Computed values

Q: What does rSCAN give for AuCuSb (F-43m) (on the lattice of AuSnSb)?
A: The calculated band gap is 0.00 eV.

Task: estimate the r2SCAN+rVV10 result for Sc2Te3 (C2/c) (at 2 GPa) (remark: doubtful: the gap is so narrow that the bands may be crossed or inverted).
Answer: calculated band gap 0.07 eV

Task: estimate the HSE06 result for CsCl-type SrTe (Pm-3m).
Answer: calculated band gap 1.08 eV
Experiment gives SrTe (Fm-3m) a smallest direct gap of 3.6 eV (optical spectroscopy).

Task: estimate the evGW@r2SCAN result for monoclinic CdMgS₃TeZn₂ (#8).
Answer: calculated band gap 2.68 eV

Task: estimate the HSE06 result for Al3P2As (I-4m2) (at 3 GPa).
Answer: calculated band gap 2.12 eV

Task: estimate the r²SCAN result for orthorhombic Ba₂HfRh₂Sb₄Ti (#21).
Answer: calculated band gap 0.00 eV

Q: What does LDA+SOC give for rhombohedral Ge₇Si₄Sn₃ (#160)?
A: The calculated band gap is 0.00 eV.

Q: What does HSE06 give for KBaI3 (Cmcm)?
A: The calculated band gap is 4.58 eV.

Task: estimate the LDA result for monoclinic GaIn₂S₃Sc₆ (#12).
Answer: calculated band gap 0.00 eV

Q: What does HSE06 give for Ga (R-3m)?
A: The calculated band gap is 0.00 eV.
Experiment gives Ga (Cmce) a band gap of 0 eV (a metal, no gap).

Task: estimate the DSH result for KRbBi2S4 (C2).
Answer: calculated band gap 3.00 eV

Q: What does SCAN give for TlBiS2 (R-3m)?
A: The calculated band gap is 0.55 eV.
In experiments on it, the band gap is 0.4 eV.

Task: estimate the HISS result for orthorhombic AuTa (#67).
Answer: calculated band gap 0.00 eV

Task: estimate the HSE06 result for D022 VAl3 (I4/mmm) (+2.25% shear strain between [100] and [001]).
Answer: calculated band gap 0.00 eV

Task: estimate the r2SCAN-L result for trigonal ordered Sn₀.₂₅Ge₀.₁₂₅Si₀.₆₂₅ (#156).
Answer: calculated band gap 0.00 eV

Q: What does r²SCAN give for orthorhombic Ag₂LiPd₃Sc₆ (#71)?
A: The calculated band gap is 0.00 eV.